cubic PbTiO₃ (#221), initialized in Pm-3m symmetry by MACE-MPA-0+D3(BJ) (machine-learned potential) => cell volume per atom 12 Å^3/atom [lab value: PbTiO3 (P4mm): volume 12.67 Å³/atom (158 K, diffraction)]